Simulation summary

| compound | symmetry | case | measured | method | remark | result |
|---|---|---|---|---|---|---|
| Al2CO | P-6m2 | (11-20) surface, 8.6 Å film | - | r2SCAN+rVV10 | doubtful: it includes the strain energy of another functional's geometry | surface formation energy 1.58 J/m2 |
| Sn$_{5}$PbS$_{4}$Se$_{2}$ | No. 38 | - | - | MACE-MPA-0 (machine-learned potential) | doubtful: the cell and its end members may not have kept one structure | enthalpy of mixing ΔH$_{mix}$ from the I4/mmm end members Pb$_{3}$S$_{2}$Se and Sn$_{3}$S$_{2}$Se -0.616 meV per atom |
| ZnSe | - | slab cut parallel to the (11$\bar{2}$0) plane, ~8 Å thick, outermost Se replaced by Te | - | PBE+D3(BJ) | - | electron affinity χ 3.37 eV |
| SnSSe | - | neutral Sn vacancy (next to 4 S and 2 Se) in a sheet, 27-atom cell | - | PBEsol | doubtful | ionisation energy 6.23 eV |
| wurtzite AlP | P63mc | - | AlP (F-43m): density 2.42 g/cm³ | LDA | - | unit-cell parameter a 3.841 angstrom; unit cell dimension c 6.309 angstrom; mass per unit volume 2.388 g/cm3; nearest-neighbor distance averaged over all atoms 2.354 angstrom; shortest interatomic distance d$_{min}$ 2.354 angstrom |
| ScZnAlO$_{4}$(11$\bar{2}$0) | No. 160 | t$_{film}$ = 8.0 Å | - | HSE06 | - | ionisation energy 6.99 eV |
| InGaSb$_{2}$(11$\bar{2}$0) | No. 156 | t$_{film}$ = 6.7 Å | - | LDA | - | electron affinity χ 4.60 eV |
| SnWS$_{3}$Se | No. 156 | Br at the Se position, sublattice concentration 1/4 | - | r2SCAN+rVV10 | doubtful | net magnetic moment of the simulation cell (spin only) 0.125 μ_B; maximum spin magnetic moment on a single atom 0.044 μ_B |
| MgZn$_{2}$O$_{3}$ | No. 157 | neutral Mg-on-Zn antisite (site 2 of 2), 36-atom supercell, elemental reference states | - | r2SCAN | doubtful: it includes the strain energy of another functional's geometry | formation energy E$_{f}$ -2.52 eV |
| NbWS4 | P-6m2 | Cl substituting for S (next to 3 Nb), 6.25% Cl | - | PBE+D3(BJ) | - | average DOS within approximately ±0.4 eV of the Fermi level 0.278 states/eV per atom |
| rutile GeO$_{2}$(100) | - | t$_{film}$ = 6.6 Å | bulk GeO2 (rutile, P42/mnm): band gap 4.68 eV | PBE+D3 | - | computed smallest valence-to-conduction band gap at the same k-point 2.451 eV |
| Ga2TeSe | R3m | sheet, 2 layers | - | HSE06@PBE | doubtful | ionisation energy 5.85 eV |
| AgCu$_{2}$Sn | No. 187 | In at the Sn position, sublattice concentration 1/8 | - | PBEsol | - | average DOS within approximately ±0.4 eV of the Fermi level 0.400 states/eV per atom |
| GaAlP2 | P-4m2 | - | - | PET-OMat-S (machine-learned potential) | - | volume per atom 20.9 Å³ per atom |
| HfTiSi$_{4}$ | No. 22 | neutral Si-site vacancy (10-fold site), 36-atom supercell, elemental reference states | - | r2SCAN | - | formation energy E$_{f}$ 2.29 eV |
| Fe$_{3}$Ni$_{2}$ | - | slab cut parallel to the (110) plane, ~8 Å slab cut parallel to {321} of the cubic parent structure, with Mn occupying the outermost Fe sites | - | PBE | - | electron work function 4.24 eV |
| 3R-GaSe | - | isolated sheet, 1-layer | - | r2SCAN+D3(BJ) | - | ΔH$_{f}$ -0.63 eV/atom |
| InAlO$_{3}$ | No. 8 | - | - | SevenNet-0 (machine-learned potential) | - | volume per atom 11.8 Å³ per atom |
| ilmenite-type LiTaO$_{3}$(0001) | - | t$_{film}$ = 19.3 Å | - | PBEsol | - | electron affinity χ 2.34 eV |
| β-Si$_{3}$N$_{4}$(0001) | No. 176 | t$_{film}$ = 7.3 Å | - | vdW-DF-cx | - | ionisation energy 5.74 eV |
| LaNbO4 | I41/a | (001) surface, 5.7 Å film | LaNbO4 (C2/c): optical gap 4.35 eV (from a fit that allows for excitons, at an unstated temperature, by diffuse reflectance, on a powder) | PBE0@PBE | - | computed band-gap energy 6.98 eV |
| tetragonal HfO$_{2}$ | - | Zr at the Hf position, sublattice concentration 1/8 | - | PBE | - | unit-cell parameter a 3.593 angstrom; unit cell dimension c 5.235 angstrom; average bond length at the dopant site (4 nearest neighbors) 2.081 angstrom; relative change in volume per atom 0.358 % |
| HfTiN(010) | No. 65 | t$_{film}$ = 14.9 Å | - | PET-MAD-S 1.6 (machine-learned potential) | - | surface formation energy 2.72 J/m2 |
| W$_{2}$NiCuAl$_{4}$ | No. 123 | - | - | PBEsol | - | unit-cell parameter a 3.806 angstrom; unit cell dimension c 7.645 angstrom |